First-principles data

| Crystal | Symmetry | Case | Theory | Remark | Calculated band gap [eV] | experiment |
|---|---|---|---|---|---|---|
| Ba5Mn5O13 | P4/m, tetragonal | constrained to the Sr5Mn5O13 lattice | PBEsol+DMFT | - | 1.2 | - |
| Cd3SnZnSe5 | R3m | - | HSE06 | - | 0.0 | - |
| CaAuZn2Ga | I4mm, tetragonal | - | PBEsol+D3(BJ) | - | 0.0 | - |
| AlN | R3m | - | mBJ | - | 5.3 | AlN (adamantine, P63mc): band gap = 6.2 eV (300 K) |
| InAlB2P4 | P3m1 | - | SCAN+rVV10 | doubtful: the gap is so narrow that the bands may be crossed or inverted | 0.0 | - |
| NaGaCr2O8 | C2/m | +3.6% biaxial strain in the (100) plane | r2SCAN0 | - | 4.5 | - |
| N2Se3O | Cc, monoclinic | - | r2SCAN+D3(BJ) | - | 1.7 | - |
| Rb3KCu2Sb2 | Pm | -1.2% uniaxial strain along [100] | HSE06 | - | 1.8 | - |
| Tl2SCl4Br2 | I4/mmm, tetragonal | constrained to the Tl2SeCl4Br2 lattice | r2SCAN | - | 1.9 | - |
| TiFe2In | P4/mmm, tetragonal | - | LDA (VWN) | - | 0.0 | - |
| CrAu2 | I4/mmm, tetragonal | uniaxial [001] strain of +2.4% | LDA | - | 0.0 | - |
| Si2C3 | Imma, orthorhombic | constrained to the Ge2C3 lattice | HISS | - | 0.0 | - |
| Zr3Ni2Si3Ge | Cm, monoclinic | - | HSE06 | - | 0.0 | - |
| Cd2SnS2Te | P3m1, trigonal | constrained to the Pb2SnS2Te lattice | LDA | doubtful: a control may not isolate what it is meant to, or may not be quite as described | 0.0 | - |
| SrTiNiAs2 | I-4m2, tetragonal | - | LDA | - | 0.0 | - |
| HfTaS2Te2 | P3m1, trigonal | - | HSE06 | - | 0.0 | - |
| Mg2PbZnTe4 | Pm | +1% uniaxial strain along [100] | TPSSh | - | 1.2 | - |
| C8H14O4 | P1, triclinic | (010) plane strained biaxially by -1% | rVV10 | doubtful: the cell may not be fully relaxed | 5.0 | - |
| CuS2O7 | P-1, triclinic | - | r2SCAN | doubtful | 1.1 | - |
| NaMoGa2F6 | Fm-3m, cubic | - | PBEsol | - | 0.4 | - |
| Ta2AgO6 | P-1 | on the lattice of V2AgO6 | LDA | doubtful: a missing or small moment may come from starting with too little spin, or none | 0.0 | - |
| Rb4Te3Se | Pm, monoclinic | (001) plane strained biaxially by +3% | M08-HX | - | 3.9 | - |
| CGe13Si2 | P3m1 | +1% biaxial strain in the (0001) plane | HSE06 | - | 0.0 | - |
| In2SbAs | P-6m2, hexagonal | - | r2SCAN-L | - | 0.0 | InAs0.50Sb0.50 (alloy, zinc blende, F-43m): band gap = 0.11 eV (film, 5 K, magneto-infrared transmission) |